DFT results

LDA gives an A-type Y2O3(11-20) slab (11.0 Å thick) (remark: doubtful: it includes the strain energy of another functional's geometry) a surface formation energy of 1.78 J m⁻². As measured, Y2O3 (cubic, Ia-3) has a mean surface energy of 1.66 J/m² (surface enthalpy).
r2SCAN gives a neutral Sb antisite on the Al site (site 2 of 2) in monoclinic ordered Ga0.2Al0.8Sb in Cm, #8 (supercell size: 50 atoms) an average outward displacement of the defect's nearest neighbors of 0.273 angstrom and a maximum atomic displacement in the host lattice of 0.288 angstrom.
PBE predicts that HfO2 in Pbca has an a of 5.173 angstrom, a cell length b of 5.316 angstrom, a c-axis length of 10.18 angstrom, a calculated density of 9.985 g cm⁻³, a mean nearest-neighbour distance of 2.103 angstrom and a min. internuclear distance of 2.060 angstrom. In the lab, it shows a = 5.06, b = 10.017, c = 5.228 Å (diffraction, on the paper's own axes). In the lab, HfO2 (phase not stated) shows a density of 10.2 g/cm³.
HSE03 predicts that a neutral S monovacancy (site 2 of 2) in orthorhombic GaNiS2Br2 in Pmm2, #25 (supercell size: 24 atoms) has a total spin moment m_s of the cell of 4 μB and a maximum site-projected spin moment of 1.450 μB.
r2SCAN predicts that an orthorhombic TiWO4(100) slab in Imm2, #44 (4.0 Å thick) (remark: doubtful: it includes the strain energy of another functional's geometry) has a surface formation energy of 0.59 J m⁻².
LAK predicts that a rhombohedral Zn3Cd2S3Se2(11-20) slab in R3m, #160 (5.9 Å thick) has an E_vac − E_VBM of 6.22 eV.
PBEsol gives monoclinic SnSi4C2Ge3 in Cm, #8 a min. internuclear distance of 1.887 angstrom.
PBE gives Zn3SSeTe in Cm a calculated direct gap E_g,dir of 0.971 eV.
r2SCAN gives a baddeleyite-type TiO2(100) slab (14.1 Å thick) an electron affinity (EA) of 5.22 eV. When TiO2 (rutile, P42/mnm) is measured, the electron affinity is 4 eV (single crystal, vacuum-reduced n-type, derived using Au work function 4.9 eV, Au Schottky barrier height).
PBE predicts that a trigonal ZnBeSe2(11-20) slab in P3m1, #156 (3.9 Å thick) has a surface formation energy of 0.20 J m⁻².
PBEsol predicts that orthorhombic GaAlPAs in Fmm2, #42 has a calculated largest eigenvalue gap in the neighborhood of the Fermi level of 1.119 eV and a calculated ε(lowest unoccupied) − ε(highest occupied) of 1.119 eV.
PBE gives a Cl atom occupying an O lattice site (next to 2 Sn) in tetragonal TiSnBa2O6 in P4mm, #99 (sublattice concentration 1/24) an a of 5.786 angstrom, a c-axis length of 4.476 angstrom, a mean dopant-site bond length (CN = 2) of 2.481 angstrom and a relative change in volume per atom of 6.323 %.
PBEsol gives the (11-20) surface of KSbO3 in R-3 (10.8 Å film) a surface formation energy of 0.68 J m⁻².
PBEsol gives a tetragonal Hf3C2N(110) slab in I4/mmm, #139 (4.6 Å thick) (remark: doubtful) a workfunction of 2.79 eV.
LDA predicts that a monoclinic GaScO3(100) slab in C2/m, #12 (12.5 Å thick) has an E_vac − E_VBM of 6.87 eV.
LDA gives a neutral S interstitial in Mo2S3Se in P3m1 (24-atom cell, from the pure elements) (remark: doubtful: it includes the strain energy of another functional's geometry) a formation energy E_f of 2.30 eV.